Q: What does GGA-PBEsol give for a (100) film of CuGa2AsTe2 (about 10 Å thick (on the ordered crystal's own axes)) (remark: doubtful: the gap is so narrow that the bands may be crossed or inverted)?
A: The computed VBM–CBM gap is 0.0 eV.

Q: What does r²SCAN+rVV10 give for chlorine replacing sulfur in W2STe3 (Pmn2_1) (sublattice concentration 1/4)?
A: The ΔE_sub is 1.4 eV.

Q: What does HSE06 hybrid DFT give for pyrite-type GeN2?
A: The volume per atom is 8 A^3/atom.

Task: estimate the HSE06 hybrid DFT result for the (11-20) surface of BaFeO6I (P312) (7.9 Å thick film) (remark: not the ground state).
Answer: largest local spin magnetic moment μ_spin 3.020 Bohr magnetons

Task: estimate the GGA-PBEsol result for the (010) surface of K2S2O5 (P2_1/m) (12.3 Å thick film).
Answer: ionization energy 5.7 eV

Task: estimate the HSE06 hybrid DFT result for the (001) surface of RbAuBr4 (P2_1/c) (4.4 Å thick film).
Answer: computed VBM–CBM gap 2.6 eV

Task: estimate the GGA-PBEsol result for WRh8 (I4/mmm).
Answer: density of states within about 0.4 eV of the Fermi energy 1.012 states/eV per atom

Q: What does GGA-PBEsol give for Fe4Pt2Pd3 (C2/m)?
A: The magnetic moment per atom is 1.5 μB/atom.

Task: estimate the HSE06 hybrid DFT result for CsMnBr3 (P6_3/mmc) (remark: not the ground state).
Answer: formation energy -1.7 eV/atom

Q: What does r2SCAN meta-GGA give for the neutral sulfur vacancy (site 5 of 7) in Cd8S7Se (P3m1) (periodic cell with 48 atoms)?
A: The mean outward displacement of first-shell atoms from the defect site is -0.419 Å and the max. displacement of host atoms is 0.722 Å.

Q: What does r²SCAN+D3(BJ)-ATM+SOC give for LuTeH (P-6m2)?
A: The volume per atom is 18 A^3/atom.

Task: estimate the rVV10 result for a sheet of NbMoS2Se2 (Cm) (1 layer).
Answer: density of states within about 0.2 eV of the Fermi energy 0.625 states/eV per atom

Q: What does r2SCAN meta-GGA give for a neutral tellurium antisite on the mercury site in CsRbHgTe (F-43m) (periodic cell with 32 atoms)?
A: The mean outward displacement of first-shell atoms from the defect site is -0.073 Å and the max. displacement of host atoms is 0.268 Å.

Q: What does HSE12s give for copper replacing lead (site 2 of 2) in Pb3O4 (Pbam) (sublattice concentration 1/12)?
A: The computed largest spacing between adjacent energy levels near the Fermi level is 2.359 eV, the computed energy gap between occupied and unoccupied states is 2.359 eV, the net μ_spin per cell is 1 Bohr magnetons and the largest local spin magnetic moment μ_spin is 0.800 Bohr magnetons.
Measurements on undoped Pb3O4 (P42/mbc) find a band gap of 2.1 eV (powder, optical).

Task: estimate the r²SCAN-L result for Bi substituting for Zr (6-fold site) in Zr3AlC2 MAX phase (P63/mmc) (1 in 18) (remark: doubtful: it includes the strain energy of another functional's geometry).
Answer: ΔE_sub 7.1 eV

Q: What does r²SCAN+D3(BJ) give for tin replacing gallium (site 1 of 2) in Ga2PbBr6 (R3) (sublattice concentration 1/8)?
A: The lattice parameter a is 6.971 Å, the c-axis length is 21.79 Å, the mean dopant-site bond length (CN = 4) is 2.699 Å and the ΔV_atom/V_atom is 1.458 %.

Q: What does HSE06 hybrid DFT give for a thin film exposing the (100) face of SrPd4Si4 (thickness ≈ 8 Å, indices referred to the ordered cell)?
A: The computed VBM–CBM gap is 0.0 eV.

Task: estimate the r²SCAN+rVV10 result for the (010) surface of In2MnZr2S6 (C2/m) (16.3 Å thick film) (remark: not the ground state).
Answer: ionization energy 5.2 eV

Q: What does r²SCAN+D3(BJ) give for a 2D sheet of Sc2O2ClBr (Pmm2) (3L)?
A: The directionally averaged hole effective mass (harmonic mean) is 1.148 m_0.

Q: What does DFT-LDA give for AgCu6 (R-3)?
A: The density of states within about 0.4 eV of the Fermi energy is 0.293 states/eV per atom.

Q: What does TASK give for the (11-20) surface of InBiTe2 (R3m) (6.6 Å thick film)?
A: The ionization energy is 4.5 eV.

Q: What does HSE06 hybrid DFT give for the (100) surface of Mg2Ir3Zn6 (C2/m) (8.6 Å film)?
A: The density of states within about 0.2 eV of the Fermi energy is 0.356 states/eV per atom.

Q: What does HSE06 hybrid DFT give for Sn2Si7C (R3m)?
A: The computed VBM–CBM gap is 0.0 eV.

Q: What does r2SCAN meta-GGA give for YPdAs (P6_3mc)?
A: The lattice parameter a is 4.307 Å, the c-axis length is 7.451 Å, the ρ_calc is 7.497 g/cm3, the mean nearest-neighbor separation is 2.675 Å and the minimum interatomic distance is 2.510 Å.